First-principles data

Compound & Symmetry & Case & Theory & Calculated electronic band gap [eV] & expt. \\
\hline
hexagonal AlInMg$_4$Pt$_2$(11$\bar{2}$0) & P$\bar{6}$m2 & thickness t = 11.2 Å & HSEsol & 0.0 & - \\
monoclinic Cu$_4$GeSiTe$_6$ & Cm & - & DFT-PBEsol & 0.0 & - \\
trigonal AsGa$_2$In$_2$N$_3$(11$\bar{2}$0) & P3m1 & thickness t = 7.1 Å & DFT (r2SCAN) & 0.6 & - \\
tetragonal InRh$_2$Sn(100) & I4/mmm & thickness t = 8.7 Å & DFT-PBEsol & 0.0 & - \\
(100)-oriented In$_3$GaAlSb$_5$ surface & No. 44 & 9.0 Å film & DFT (LDA) & 0.6 & - \\
monoclinic Pb$_4$S$_2$SeTe(100) & C2/m & thickness t = 7.0 Å & HSE06@PBE & 1.0 & - \\
Ga4SiGeSe2 & I-4 & - & GW (G₀W₀@r2SCAN) & 1.7 & - \\
cubic ordered CoSi$_{1.5}$Ge$_{0.5}$ & Pn$\bar{3}$m & - & SOGGA11 & 0.0 & - \\
tetragonal AsP$_3$Si$_4$Ta$_2$V$_2$ & I4mm & - & r2SCAN+SOC & 0.0 & - \\
tetragonal O$_5$S$_2$Ti$_2$Y$_2$(101) & I4/mmm & thickness t = 7.4 Å & DFT (r2SCAN) & 1.5 & bulk O5S2Ti2Y2 (I4/mmm): band gap 1.9 eV \\
Zr4CuGa & P4/mcc & - & hybrid DFT (HSE06) & 0.0 & - \\
orthorhombic SiTaV(001) & Pnma & thickness t = 7.8 Å & DFT (LDA) & 0.0 & - \\
trigonal Cl$_2$IK$_3$ & P$\bar{3}$m1 & - & HLE16 & 5.8 & - \\
monoclinic Al$_2$Sc$_3$Zn$_4$(001) & C2/m & thickness t = 14.5 Å & DFT (r2SCAN) & 0.0 & - \\
orthorhombic C$_2$MoU & Pnma & - & DFT-PBEsol & 0.0 & - \\
tetragonal Ni$_2$Y$_3$Zn(101) & P4/mmm & thickness t = 12.9 Å & DFT (r2SCAN) & 0.0 & - \\
orthorhombic AgCl$_3$Na$_2$(100) & Immm & thickness t = 7.9 Å & HSEsol & 3.7 & - \\
orthorhombic GaHf$_2$Zn$_2$(110) & Cmmm & thickness t = 4.0 Å & hybrid DFT (HSE06) & 0.0 & - \\
orthorhombic ordered YP$_{0.75}$Sb$_{0.25}$ & Cmmm & - & vdW-DF-C09 & 0.0 & - \\
C54 Si$_2$Ti(110) & - & thickness t = 4.1 Å & DFT (r2SCAN) & 0.0 & bulk Si2Ti (Fddd): band gap 0 eV (a metal, no gap) \\
TaNbMo12 & R-3 & - & DFT-PBEsol & 0.0 & - \\
rhombohedral Al$_2$CuTi(11$\bar{2}$0) & R$\bar{3}$m & thickness t = 7.1 Å & hybrid DFT (HSE06) & 0.0 & - \\
hexagonal Co$_4$FeNi$_3$ & P$\bar{6}$m2 & - & WC & 0.0 & - \\
MgTiRhPt & P-42m & - & hybrid DFT (HSE06) & 0.0 & - \\